InGaZnO4 (R3m), +2% uniaxial strain along [11-20]
functional: AM05
effective mass of electrons: 0.18 mₑ
measured: unstrained InGaZnO4 (amorphous): electron mass = 0.34 m_e

Sr₂NBr (strontium nitride bromide) (#166), lattice parameters set to Sr₂NCl values
functional: optB88-vdW
calculated Eg^dir: 1.927 eV

ruthenium germanide (RuGe) (#216)
functional: DFT-PBEsol
mass density: 7.259 g/cc
average nearest-neighbor distance: 2.346 Å
length of lattice vector a: 5.417 Å
shortest Ru nearest-neighbor distance: 2.346 Å

Cu2AuBi (F-43m)
functional: DFT-PBE
remark: without LO-TO splitting
highest phonon wavenumber at q = 0 (without LO–TO splitting): 88 cm⁻¹

cadmium nickel oxide (CdNiO₂) (#227)
functional: PW91
largest on-site spin moment: 1.516 μB

L12 Ni₃Fe, pressurized to 5 GPa
functional: DFT-PBEsol
mean density of states in a window of roughly ±0.2 eV centred on EF: 0.750 states/eV per atom
⟨vF⟩: 2.887 10⁵ m/s
spin polarisation near the Fermi level: -58.82 %
largest on-site spin moment: 2.803 μB
Drude plasma energy ħω_p averaged over directions: 5.963 eV
orientation-averaged ρλ product: 8.342 10⁻¹⁶ Ω m²
measured: Ni3Fe (Cu3Au type, Pm-3m) at ambient pressure: ordered moment = 2.97 μB (for Fe, ordered, neutron diffraction)

cubic perovskite potassium trifluorozincate
functional: r²SCAN+D4
remark: doubtful
harmonic average of the effective mass of holes over crystal directions: 1.222 mₑ

rubidium silver copper bromide (RbAgCuBr₄) (#131), +1% equibiaxial strain in (100)
functional: PET-OMat-S (machine-learned potential)
E(ε) − E(0): 0.533 meV/atom
avg. in-plane stress (+ = tension): 0.229 GPa

tetrataenite (NiFe)
functional: DFT-r2SCAN
mean density of states in a window of roughly ±0.2 eV centred on EF: 0.592 states/eV per atom
⟨vF⟩: 5.322 10⁵ m/s
spin polarisation near the Fermi level: -56.53 %
largest on-site spin moment: 2.910 μB
measured: Fe0.5Ni0.5 (alloy, Fm-3m): ordered moment = 2.6 μB (for Fe, neutron diffraction and magnetometry)

scandium lutetium aluminum oxide (ScLuAl₂O₆) (#164)
functional: PET-OMat-S (machine-learned potential)
remark: without LO-TO splitting
highest phonon wavenumber at q = 0 (without LO–TO splitting): 785 cm⁻¹

SiO₂ (silicon dioxide) (#139)
functional: SevenNet-l3i5 (machine-learned potential)
E_f: -2.79 eV per atom
measured: SiO2 (cristobalite): formation enthalpy = -909.5 kJ/mol, or -3.142 eV/atom (298 K, marked uncertain)

NaCoO₂ (sodium cobalt oxide) (#59)
functional: LDA+U
mean density of states in a window of roughly ±0.2 eV centred on EF: 0.130 states/eV per atom
spin polarisation near the Fermi level: 95.76 %

VTiCN (#123), uniaxially strained by +2% along [001]
functional: DFT-PBEsol
mean density of states in a window of roughly ±0.2 eV centred on EF: 0.544 states/eV per atom
⟨vF⟩: 4.824 10⁵ m/s
longitudinal stress in uniaxial tension (+) or compression (−): 11.19 GPa

rock-salt tantalum monocarbide (#225)
functional: DFT-PBEsol
average volume per atom: 11.0 Å^3/atom
measured: volume = 11.04 Å³/atom (diffraction)

Nb2P5 (Pnma), -0.5% biaxial strain in the (001) plane
functional: DFT-PBE
length of lattice vector a: 16.74 Å
b-axis lattice constant: 3.340 Å
length of lattice vector c: 7.954 Å
mass density: 5.089 g/cc
average nearest-neighbor distance: 2.406 Å
shortest bond length from Nb to its first coordination sphere: 2.492 Å
measured: Nb2P5 (orthorhombic high-pressure phase, quenched, Pnma): a = 16.727, b = 3.345, c = 7.909 Å (single crystal, 150 K, Pnma setting, single-crystal X-ray diffraction, on the paper's own axes)

GeBi2Te4 (I-4m2)
functional: DFT (LDA)
remark: doubtful: it includes the strain energy of another functional's geometry
E_f: -0.01 eV per atom
measured: GeBi2Te4 (R-3m): formation enthalpy = -114 kJ/mol

CsRbPdBr₅F (#44)
functional: DFT (LDA)
effective mass of electrons: 0.65 mₑ

body-centered cubic niobium metal
functional: DFT-PBE
length of lattice vector a: 3.307 Å
mass density: 8.534 g/cc
average nearest-neighbor distance: 2.864 Å
shortest Nb nearest-neighbor distance: 2.864 Å
measured: a = 3.3 Å (body-centred cubic, 300 K, X-ray diffraction), density = 8.57 g/cm³ (at STP)

gadolinium cobalt germanide (Gd₃Co₆Ge₂) (#229)
functional: PBE+U
calculated lowest unoccupied minus highest occupied band energy on the Brillouin-zone sampling grid (can exceed the band gap, 0 if smaller than 0.1 eV): 0.00 eV

CuIn₂GeO₆ (#187), -3% equibiaxial strain in (112̄0)
functional: PBEsol+D3(BJ)
mean density of states in a window of roughly ±0.2 eV centred on EF: 0.153 states/eV per atom

FeGe₂ (iron digermanide) (#69), pressurized to 5 GPa
functional: DFT-PBEsol
length of lattice vector a: 4.837 Å
b-axis lattice constant: 8.145 Å
length of lattice vector c: 8.160 Å
mass density: 8.310 g/cc
average nearest-neighbor distance: 2.466 Å
shortest bond length from Fe to its first coordination sphere: 2.419 Å
measured: FeGe2 (tetragonal, I4/mcm) at ambient pressure: density = 7.7 g/cm³

h-boron nitride (#194), under uniaxial strain of +2% in the [11̄00] direction, other dimensions fixed
functional: rev-vdW-DF2
E(ε) − E(0): 9.361 meV/atom
longitudinal stress in uniaxial tension (+) or compression (−): 16.83 GPa

potassium tantalum vanadium sulfide (K₂TaVS₆) (#123)
functional: SevenNet-0 (machine-learned potential)
average volume per atom: 21.8 Å^3/atom

bismuth iron aluminum oxide (Bi₂FeAlO₆) (#148), -1% equibiaxial strain in (0001)
functional: DFT-PBE
magnetic moment per atom: 0.50 μ_B/atom

intermetallic WRe (#65), +2% equibiaxial strain in (100)
functional: DFT-r2SCAN
average volume per atom: 15.6 Å^3/atom

quartz-type gallium orthophosphate, +1.5% [11̄00]/[0001] shear strain
functional: DFT-PBEsol
E(ε) − E(0): 0.267 meV/atom
shear stress σs: 0.531 GPa

lithium manganese bismuth oxide (Li₂Mn₃BiO₈) (#166)
functional: PBE+U
E_f: -1.91 eV per atom

Tb3Al (Pm-3m), +1% uniaxial strain along [111]
functional: DFT-PBE
mean density of states in a window of roughly ±0.2 eV centred on EF: 4.226 states/eV per atom
⟨vF⟩: 0.771 10⁵ m/s
spin polarisation near the Fermi level: -72.50 %
largest on-site spin moment: 5.739 μB
E(ε) − E(0): 0.723 meV/atom
longitudinal stress in uniaxial tension (+) or compression (−): 0.818 GPa

Ti (P6/mmm), +0.8% biaxial strain in the (11-20) plane
functional: DFT (LDA)
length of lattice vector a: 4.471 Å
length of lattice vector c: 2.793 Å
mass density: 4.969 g/cc
average nearest-neighbor distance: 2.637 Å
shortest bond length from Ti to its first coordination sphere: 2.560 Å
maximum first-shell bond length around titanium: 2.940 Å
measured: unstrained Ti (P6/mmm): a = 4.627, c = 2.83 Å (polycrystal, X-ray diffraction); unstrained Ti (P63/mmc): density = 4.5 g/cm³ (298 K)

AlB2-type BaGa₂
functional: PET-OMat-S (machine-learned potential)
remark: without LO-TO splitting
highest phonon wavenumber at q = 0 (without LO–TO splitting): 179 cm⁻¹

scandium aluminum nitride (ScAl₂N₃) (#186)
functional: DFT-r2SCAN
low-frequency dielectric constant: 10.1

γ-germanium(IV) nitride
functional: DFT-PBEsol
ΔE (vs. P31c phase): 55.26 meV/atom